We ran DFT-PBEsol on cubic ordered ZnSe0.75S0.25 (space group P-43m, No. 215) and found that its ρ_calc is 5.102 g cm⁻³, its avg. NN distance r_NN is 2.379 angstrom, its lattice parameter a is 5.569 angstrom, its average distance d_avg from Se to the 4 nearest atoms is 2.434 angstrom and its average distance d_avg from S to the 4 nearest atoms is 2.346 angstrom.

When trigonal ordered Mg0.5Zn0.5S0.5Se0.5 (space group P3m1, No. 156) (at 1.5 GPa) is calculated with LDA (VWN), the calculated bandgap is 1.59 eV.

When AuCu3-type ScIn3 (space group Pm-3m, No. 221) (on the lattice of YIn3) is calculated with DFT-r2SCAN, the density of states within about 0.2 eV of the Fermi energy is 0.469 states/eV per atom, the mean magnitude of the group velocity on the Fermi surface is 6.577 10⁵ m/s, the direction-averaged Drude plasma frequency is 6.184 eV and the direction-averaged ρλ is 10.92 10⁻¹⁶ Ω m².

Experimentally, ScN (Fm-3m) at ambient pressure has a = 4.498 Å (powder X-ray diffraction). Experimentally, ScN (cubic, Fm-3m) at ambient pressure has a density of 4.21 g/cm³ (theoretical (fully dense) density). When rock-salt ScN (space group Fm-3m, No. 225) (at 3 GPa) is calculated with DFT-PBEsol, the lattice parameter a is 4.452 angstrom, the ρ_calc is 4.438 g cm⁻³, the avg. NN distance r_NN is 2.226 angstrom, the minimum first-shell coordination distance d_min of Sc is 2.226 angstrom, the longest Sc–X distance (X = first-shell neighbor) is 2.226 angstrom and the dilatation ΔV/V is -1.355 %.

We ran DFT-PBEsol on LaRh2B2C (space group I4/mmm) and found that its phonon-limited basal-plane resistivity at room temperature is 15.01 μΩ-cm, its phonon-limited electrical resistivity ρ_c at room temperature is 23.18 μΩ-cm, its electron-phonon coupling constant λ is 0.386 and its electron mean free path at room temperature is 8.858 nm.

We ran DFT-PBEsol on HfSiC2 (space group P3m1) (+1.6% biaxial strain in the (0001) plane) and found that its G_H is 62.76 GPa, its E_VRH is 166.4 GPa, its elastic constant C11 is 266.6 GPa, its elastic constant C12 is 101.7 GPa and its elastic constant C13 is 124.7 GPa.

When cubic LiAg2Ge (space group Fm-3m, No. 225) (on the lattice of LiCu2Ge) is calculated with DFT-PBEsol, the density of states within about 0.2 eV of the Fermi energy is 0.199 states/eV per atom and the mean magnitude of the group velocity on the Fermi surface is 12.53 10⁵ m/s.

We ran PBEsol0 on tetragonal RbN3 (space group P4/mmm, No. 123) (-1.5% biaxial strain in the (100) plane) and found that its calculated E_g (direct) is 5.665 eV.

When Mg4Te3Se (space group Cm) is calculated with GLLB-SC, the hole conductivity effective mass (directional harmonic mean) is 0.578 m₀.

We ran PET-MAD-S 1.6+D3(BJ) (machine-learned potential) on MgZnSe2 (space group P3m1) and found that its cell volume per atom is 24.1 Å³ per atom.

We ran optB88-vdW on rorisite (CaFCl) (space group P4/nmm) (remark: doubtful) and found that its hole conductivity effective mass (directional harmonic mean) is 1.592 m₀.

When B2 TiRu (space group Pm-3m) is calculated with PET-OMAD-S (machine-learned potential), the G_H is 103.1 GPa, the E_VRH is 265.0 GPa, the elastic constant C11 is 396.4 GPa, the elastic constant C12 is 110.9 GPa, the elastic constant C44 is 82.69 GPa and the maximum zone-centre vibrational frequency of the computational cell is 282.3 cm⁻¹.

As measured, unstrained SrSe (Fm-3m) has a volume of 30.23 Å³/atom (diffraction). When rock-salt SrSe (space group Fm-3m, No. 225) (-1.6% uniaxial strain along [110]) is calculated with DFT-PBEsol, the cell volume per atom is 29.5 Å³ per atom.

When trigonal HgAl2C2 (space group P-3m1, No. 164) is calculated with DFT (LDA), the cell volume per atom is 12.6 Å³ per atom.

When orthorhombic HfGeO4 (space group Cmmm, No. 65) is calculated with DFT-PBEsol (remark: doubtful), the mean bond length between the Hf site and its 6 nearest neighbours is 2.056 angstrom.

We ran DFT-PBEsol on K3Na5S4 (space group P-43m) and found that its maximum zone-centre vibrational frequency of the computational cell is 208.1 cm⁻¹.

Experimentally, unstrained BaTiO3 (R3m) has a volume of 12.83 Å³/atom (diffraction). When rhombohedral BaTiO3 (+1.5% biaxial strain in the (0001) plane) is calculated with DFT-r2SCAN, the cell volume per atom is 13.3 Å³ per atom.

We ran GW (G0W0@PBE) on tetragonal ordered Ge0.25Si0.75 (space group P-4m2, No. 115) and found that its calculated E_g (direct) is 1.144 eV.

When trigonal ordered Cd0.5Hg0.5S (space group P3m1, No. 156) (at 4 GPa) is calculated with DFT-PBEsol (remark: without LO-TO splitting), the highest phonon wavenumber at q = 0 (without LO–TO splitting) is 317 cm⁻¹.

When L12 ScPt3 (+3% uniaxial strain along [001]) is calculated with DFT-PBEsol (remark: without LO-TO splitting), the highest phonon wavenumber at q = 0 (without LO–TO splitting) is 232 cm⁻¹.

When GaAl2P2Sb (space group P3m1) (+3% uniaxial strain along [0001]) is calculated with DFT (LDA), the cell volume per atom is 22.9 Å³ per atom.

When AlB3P4 (space group P-43m) is calculated with PET-OMAD-S (machine-learned potential), the bulk elastic modulus is 132 GPa.

We ran GW (G0W0@PBE) on MgBe2N2 (space group P-3m1) and found that its calculated E_g (direct) is 6.732 eV.

We ran MACE-MPA-0 (machine-learned potential) on LaCd2Ge2 (space group P-3m1) and found that its G_H is 27.38 GPa, its E_VRH is 70.67 GPa, its elastic constant C11 is 113.3 GPa, its elastic constant C12 is 40.94 GPa, its elastic constant C13 is 35.46 GPa and its elastic constant C33 is 70.77 GPa.